Experimentally, GeS (Pnma) has an electronic permittivity of 14.8 (along c). When orthorhombic GeS (Pnma) (on the r2SCAN+D4 structure) is calculated with r2SCAN, the clamped-ion dielectric permittivity ε(∞) is 10.3. We ran r2SCAN on Hf3Si2 (P4/mbm, #127) and found that its formation energy per atom is -0.84 eV/atom. Measurements on F2Mn (P42/mnm) find a formation enthalpy of -190 kcal/mol (298 K). When rutile F2Mn is calculated with PBEsol, the formation energy per atom is -2.22 eV/atom. Experiment gives CsI (Pm-3m) a band gap of 6.2 eV. When CsCl-type CsI (Pm-3m) (on the r2SCAN+rVV10 structure) is calculated with HSE06, the calculated band gap is 4.94 eV. Measurements on O5SiY2 (C2/c) find a refractive index of 1.8 (at 420 nm, at emission peak wavelength). When X2 phase O5SiY2 is calculated with revPBE+D3 (remark: of the electrons alone, at long wavelengths), the refr. index is 1.87 and the n_max − n_min is 0.0300. Experimentally, Sc (P63/mmc) has a shear modulus of 29.1 GPa (hexagonal), a Young's modulus of 74.4 GPa (hexagonal), a Poisson's ratio of 0.279 (hcp, α, 298 K), a C11 of 95 GPa, a C12 of 39.7 GPa (295 K, measured values compiled by Hearmon) and a C13 of 29.4 GPa (hcp, single crystal, 298 K). We ran BLYP on hcp Sc (P63/mmc) and found that its polycrystalline shear modulus G is 30.4 GPa, its isotropic modulus of elasticity E is 76.5 GPa, its isotropic transverse contraction ratio is 0.256, its C11 is 95.1 GPa, its C12 is 34.6 GPa and its C13 is 28.6 GPa. When Cl3Ta (C2/m, #12) is calculated with r2SCAN0, the net magnetic moment μ is 0.00 μB per atom. Experimentally, BaF4Fe (Cmc21) has an ordered moment of 4.2 μB (for Fe). When BaF4Fe (Cmc21, #36) is calculated with PBE0, the Fe spin moment is 3.42 Bohr magnetons. We ran vdW-DF2 on Al3F14Na5 (P4/mnc, #128) and found that its calculated smallest valence-to-conduction band separation at the same k-point is 6.42 eV. We ran RPBE on AlHLiO5P (P-1, #2) and found that its clamped-ion dielectric permittivity ε(∞) is 2.72. We ran HSEsol on tetragonal BiBrO (remark: without LO-TO splitting) and found that its ω_max(Γ) is 495 cm⁻¹. As measured, BaMoO4 (I41/a) has a bulk modulus of 56 GPa (scheelite, high-pressure synchrotron powder X-ray diffraction). When scheelite-type BaMoO4 (I41/a, #88) is calculated with PBE+D3, under hydrostatic pressure, the bulk modulus B is 60 GPa.